We ran HSE on Zr3TiNi4In2Sb2 (space group C2) and found that its excess enthalpy over a mechanical mixture of I-42d Ti2Ni2InSb and I-42d Zr2Ni2InSb is 11.99 meV/atom.
When a W substitutional on Sn in Sr2SnO4 (space group P42/ncm) (site fraction 1/4) is calculated with HSE, the theoretical widest band gap in the vicinity of the Fermi level is 2.896 eV, the theoretical occupied-unoccupied gap is 1.055 eV, the net magnetic moment of the simulation cell (spin only) is 2 Bohr magnetons and the maximum local spin moment is 1.049 Bohr magnetons. When undoped Sr2SnO4 (Cmce) is measured, the optical gap is 4.6 eV (roughly, at an unstated temperature, by optical absorption).
When Ag substituting for Ru in RuO2 (space group P42/mnm) (1 in 8) is calculated with GGA-PBEsol, the ΔE_sub is 2.5 eV.
We ran DFT-LDA on VPO5 (space group P4/nmm) (remark: doubtful: it relaxed to a cell whose proportions differ from the given one's by over 8%) and found that its V/N is 11 Å³/atom. In experiments on VPO5 (Pnma), the volume is 11.87 Å³/atom (diffraction).